Cd3ZnSe4 (space group I-42m) by r²SCAN -> density 5.488 g/cm³, mean distance to the nearest neighbour 2.535 Å, lattice constant a 6.019 Å, lattice constant c 12.00 Å, mean distance from Cd to its 4 nearest neighbours 2.653 Å
YZn3Al4 (space group P4/mmm) by HSE -> volume 18.3 Å³/atom
HfZr2TiO8 (space group I-42m), ε_biax = +2% in the (001) plane, all other strains zero by r²SCAN -> computed band gap 3.79 eV
Y7ScO4 (space group C2) by MACE-MPA-0 (machine-learned potential) -> shear modulus (Hill average) 43.20 GPa, Young's modulus (Hill average) 110.7 GPa, highest zone-centre vibration of the computed cell 348.6 cm⁻¹, energy of mixing from Sc2O and Y2O in the I41/amd structure 12.60 meV/atom, Poisson's ratio (Hill average) 0.281, longitudinal speed of sound in a polycrystal 5.237 km/s
Si2CGe (space group P-4m2), at 5 GPa by r²SCAN -> resistivity times mean free path, ρλ (along c) 69.28 10⁻¹⁶ Ω m²
rutile (TiO2), [110]–[001] shear strain: +1.8% by GGA-PBEsol (remark: without LO-TO splitting) -> highest zone-center phonon 795 cm-1 [observed: unstrained TiO2 (rutile, P42/mnm): highest zone-centre phonon 826 cm⁻¹ (Raman)]
ordered MgAs0.5P3.5 (space group P1) by TPSS -> electron effective mass 0.40 m_e
CsRbLi2I4 (space group Imm2), +1% biaxial strain in the (100) plane by DFT-LDA -> computed smallest direct gap 3.433 eV
Mg6ZnO7 (space group I4/mmm) by rigid-ion Morse (force field) -> elastic constant C44 107.4 GPa, Poisson's ratio (Hill average) 0.250, longitudinal speed of sound in a polycrystal 8.710 km/s, transverse speed of sound in a polycrystal 5.026 km/s, elastic Debye temperature 785.5 K
GaAl3As4 (space group Amm2) by PET-MAD-S 1.6 (machine-learned potential) -> mean lattice thermal conductivity at 300 K 43.51 W/(m K), mean lattice thermal conductivity at 300 K with a single isotope of each element 44.08 W/(m K)
SnHfO3 (space group R3m) by MACE-MPA-0 (machine-learned potential) -> formation energy -2.70 eV/atom
SrPdAl3 (space group I4mm) by vdW-DF3-opt1 -> computed band gap 0.00 eV
Mg4RhNi (space group I422) by GGA-PBEsol -> volume 17.5 Å³/atom
Hf5Au (space group P4/mmm) by GGA-PBEsol -> lowest optical phonon at the zone centre (negative if imaginary) 55.32 cm⁻¹
In2Se (space group Cmcm) by optB86b-vdW -> computed band gap 0.00 eV
SnZnSeTe (space group Pm) by MS1 -> volume 30.2 Å³/atom